DFT results

- cubic Ti3Ru (#223): DFT (LDA) density of states within about 0.2 eV of the Fermi level 1.401 states/eV per atom
- hexagonal LiO (#187), +3% shear strain between [0001] and [11-20]: hybrid DFT (HSE06) calculated band gap 4.1 eV [experimental value: unstrained LiO (P63/mmc): optical gap = 3.0 eV (powder, 295 K, UV/Vis diffuse reflectance)]
- tetragonal Ba5Sb2OSe (#123): hybrid DFT (HSE06) lattice constant a 5.169 Å, lattice constant c 12.51 Å, density 5.091 g/cm³, mean distance to the nearest neighbour 3.123 Å
- trigonal Hf2TiS2Se4 (#156), -4.5% biaxial strain in the (0001) plane: r²SCAN+rVV10 density of states within about 0.2 eV of the Fermi level 0.157 states/eV per atom
- scheelite ScVO4, +1.5% biaxial strain in the (001) plane, other dimensions held: r²SCANh calculated smallest direct gap 3.697 eV, energy relative to the unstrained cell 6.514 meV/atom, mean in-plane stress, positive in tension 6.459 GPa [experimental value: unstrained ScVO4 (I41/amd): optical gap = 3.49 eV (77 K, lowest band of the luminescence excitation spectrum)]
- orthorhombic In2BN2P (#44): hybrid DFT (HSE06) calculated band gap 0.8 eV
- Zr2P (P4/nmm): vdW-DF3-opt2 density of states within about 0.4 eV of the Fermi level 0.599 states/eV per atom
- cubic Rh4Sn7Pb (#215): MACE-MPA-0 (machine-learned potential) volume 22 Å³/atom
- tetragonal ordered Ba0.5Sr0.5ClBr (#99): TPSS (remark: doubtful: it includes the strain energy of another functional's geometry) energy of mixing from SrClBr and BaClBr in the P4/nmm structure 6.053 meV/atom
- rhombohedral Ca2AsPS6 (#146): r²SCAN+D3(BJ) calculated band gap 2.6 eV
- tetragonal ordered Sr0.25Ca0.75S (#123), -0.75% uniaxial strain along [110]: DFT-PBEsol lowest optical phonon at the zone centre (negative if imaginary) 72.55 cm⁻¹, mean electronic relative permittivity 5.127, long-wavelength refractive index (mean over directions) 2.264
- tetragonal Hf4RhCu (#123): DFT-PBEsol formation energy -0.4 eV/atom
- orthorhombic CdB2O4 (#66), +1.6% uniaxial strain along [100]: DFT (r2SCAN) energy relative to the unstrained cell 3.472 meV/atom, uniaxial stress, positive in tension 7.427 GPa
- orthorhombic BaPdZn2In (#44), at 2 GPa: BEEF-vdW volume 24 Å³/atom
- orthorhombic LaAlO3 (#74): hybrid DFT (HSE06) calculated band gap 5.2 eV [experimental value: LaAlO3 (amorphous): band gap = 5.6 eV]
- rhombohedral TaTe2H (#160): MACE-MPA-0+D3(BJ) (machine-learned potential) bulk modulus 56 GPa
- monoclinic ordered PtGeTe0.5S0.5 (#4), at 20 GPa: DFT (r2SCAN) (remark: without LO-TO splitting) highest zone-center phonon 354 cm-1
- rhombohedral Cu2MoBr6 (#148): HSEsol magnetic moment 0.2 μB/atom
- rhombohedral ordered PbS0.6Se0.4 (#166), -1.5% uniaxial strain along [0001]: hybrid DFT (HSE06) calculated smallest direct gap 0.765 eV, energy relative to the unstrained cell 1.062 meV/atom, uniaxial stress, positive in tension -0.805 GPa
- monoclinic Na2Li2HfO4 (#12): DFT-PBEsol lowest optical phonon at the zone centre (negative if imaginary) 139.1 cm⁻¹, mean electronic relative permittivity 3.223, mean lattice thermal conductivity at 300 K 8.982 W/(m K), mean lattice thermal conductivity at 300 K with a single isotope of each element 9.024 W/(m K), long-wavelength refractive index (mean over directions) 1.795
- orthorhombic PtPd3Ge2Si2 (#38): LAK (remark: doubtful: it includes the strain energy of another functional's geometry) formation energy -0.3 eV/atom
- monoclinic Cs2Al2P2S (#12): DFT (r2SCAN) lattice constant a 13.09 Å, lattice constant b 3.973 Å, lattice constant c 8.768 Å, density 3.511 g/cm³, mean distance to the nearest neighbour 2.636 Å, β of the conventional cell 120.8 °
- H5NI2 (Imm2): rVV10 electron effective mass 0.31 m_e
- orthorhombic SrYAgSeTe2 (#63): r²SCANh calculated band gap 1.8 eV